Computed values

1. magnesium tin iodide (Mg2SnI6) (No. 160): r²SCAN+rVV10 bulk modulus 17 GPa
2. Ta2Te2O11 (No. 62), neutral vacancy on the oxygen sublattice, O-rich: r²SCAN formation energy 2.39 eV
3. PdCl2 (Pnnm): HSE06 calculated least direct gap 3.10 eV, calculated band gap with spin-orbit coupling 2.71 eV, density 3.08 g/cm³, energy above competing phases -247 meV/atom [measured: PdCl2 (orthorhombic, Pnnm): density = 4 g/cm³ (291 K)]
4. Ge12Si12O47Se (No. 1): HSE06 calculated band gap 4.37 eV
5. titanium tantalum gold nitride (TiTaAuN) (No. 164): r²SCAN, quasi-harmonic to first order mean linear thermal expansion at 300 K by r2SCAN 9.1 10⁻⁶/K, mean linear thermal expansion from 300 to 1000 K by r2SCAN 10.0 10⁻⁶/K, mean Grüneisen parameter at 300 K by r2SCAN 2.13, thermal pressure coefficient at 300 K by r2SCAN 5.49 MPa/K, thermal expansion along a at 300 K by r2SCAN 9.2 10⁻⁶/K, thermal expansion along b at 300 K by r2SCAN 9.2 10⁻⁶/K
6. strontium palladium hydride (Sr3Pd4H12) (No. 187): r²SCAN volume 11.9 Å³ per atom
7. copper gallium selenide (CuGa3Se5) (No. 21): r²SCAN+rVV10 density 5.31 g/cm³, energy above competing phases 90 meV/atom, cohesive energy 3.52 eV/atom
8. RbZr2OTe2 (No. 123): PBEsol shear modulus 25 GPa, Young's modulus 64 GPa
9. NaB9As2P8 (C222): HSE06 calculated band gap 1.09 eV
10. gadolinium aluminum nitride (GdAl35N36) (No. 156): r²SCAN volume 10.6 Å³ per atom
11. NiRh3SbO8 (No. 166): r²SCAN+U formation energy -1.05 eV per atom
12. cubic NbC: r²SCAN bulk modulus 313 GPa [measured: bulk modulus = 300 GPa (room-temperature experiment of Brown et al. 1966)]